DFT results

When cubic perovskite barium titanate (+2% uniaxial strain along [001]) is calculated with LDA (remark: doubtful: the differences between the cells may be largely numerical noise or rounding), the directionally averaged hole effective mass (harmonic mean) is 1.099 m0.
When HfWGeSiO8 (P-1) is calculated with TPSS (remark: doubtful: it includes the strain energy of another functional's geometry), the formation enthalpy is -2.35 eV per atom.
When AlB3N2P2 (Pmm2) is calculated with GGA-PBEsol, the calculated E_gap is 0.00 eV.
We ran GGA-PBE on Nb2CN (P4/mmm) (+1.5% shear strain between [001] and [110]) (remark: doubtful: the differences between the cells may be largely numerical noise or rounding) and found that its N(E) within ~0.2 eV of E_F is 0.454 states/eV per atom.
When Ga4Al2PAs5 (Cm) (+3% biaxial strain in the (100) plane) is calculated with PW91, the calculated E_gap is 0.28 eV.
When Ge5Si3 (P3m1) (+3% biaxial strain in the (0001) plane) is calculated with GGA-PBE (remark: doubtful), the E(ε) − E(0) is 20.43 meV per atom.
When yttrium niobate (YNbO4) (P-4m2) is calculated with GW (G0W0 from PBE), the calculated E_g^dir is 3.383 eV. In experiments on YNbO4 (monoclinic fergusonite, C2/c), the band gap is 4.56 eV (powder, 300 K, diffuse reflectance).
When cubic barium zirconate (Pm-3m) (-1.6% uniaxial strain along [110]) is calculated with GGA-PBEsol, the average electronic part of the relative permittivity is 4.946. In the lab, unstrained BaZrO3 (Pm-3m) shows an electronic permittivity of 4.
We ran PET-OMat-S (machine-learned potential) on TiSiC2 (P63mc) (remark: without LO-TO splitting) and found that its maximum zone-center phonon frequency (no LO-TO splitting) is 766 cm⁻¹.
We ran MACE-MPA-0 (machine-learned potential) on CuZn2As2O8 (P-1) (+1.5% biaxial strain in the (010) plane) and found that its E(ε) − E(0) is 1.854 meV per atom and its mean in-plane stress (negative in compression) is 1.522 GPa.
We ran GGA-PBE on MgZn5O6 (R3) and found that its electron effective mass m* is 0.20 m0.
When In2GaAlSb4 (I-4) is calculated with PET-OMat-S (machine-learned potential), the bulk elastic modulus is 41 GPa.
We ran LDA on Li7Mn4IrO12 (C2) and found that its maximum site-projected spin moment is 3.387 μ_B.
We ran MACE-MPA-0 (machine-learned potential) on RuB2 (Pmmn) (+1% uniaxial strain along [001]) and found that its E(ε) − E(0) is 1.642 meV per atom and its axial stress under uniaxial loading (tensile positive) is 5.838 GPa.
We ran GGA-PBE on a nanosheet of HfSnS2Se2 (+3% uniaxial strain in its plane, at right angles to a shortest lattice vector) and found that its E(ε) − E(0) is 4.677 meV per atom and its 2D uniaxial stress σ (positive in tension) is 1.064 N/m.
When rock-salt BaS (Fm-3m) (-2% uniaxial strain along [001]) is calculated with GGA-PBEsol, the ε(0) is 14.5. As measured, unstrained BaS (Fm-3m) has a static permittivity of 11.3.
When In7P5As2 (C2) (C2 order with 48% unlike pairs) is calculated with SCAN, the calculated E_gap is 0.62 eV.
We ran r²SCAN on FeSnP2O8 (P21/m) and found that its net magnetization is 0.00 Bohr magnetons per atom.
When VZr2N3 (I4/mmm) is calculated with GGA-PBEsol (remark: doubtful: it includes the strain energy of another functional's geometry), the formation enthalpy is -1.61 eV per atom.
When CdZnS2 (Cm) (+1% uniaxial strain along [001]) is calculated with GGA-PBEsol, the longest S–neighbour distance in the first coordination sphere is 2.520 Å and the average strain perpendicular to the loading direction is -0.345 %.
When SnSiO4 (C2) (at 3 GPa) is calculated with GGA-PBE, the longest Si–neighbour distance in the first coordination sphere is 1.642 Å and the relative volume change is -13.14 %.
When LiScS2 (R-3m) is calculated with GGA-PBE, the elastic stiffness c33 is 88.34 GPa, the elastic stiffness c44 is 26.41 GPa, the VRH Poisson's ratio is 0.226, the polycrystalline longitudinal elastic wave velocity v_l is 6.255 km/s, the polycrystalline shear wave velocity is 3.723 km/s and the Debye temperature derived from elastic moduli is 468.2 K.
We ran RPBE on a sheet of SnPtS2Se2 and found that its electron effective mass m* is 0.53 m0.
When SnC2O6 (C2) is calculated with r²SCAN, the calculated E_gap is 3.34 eV.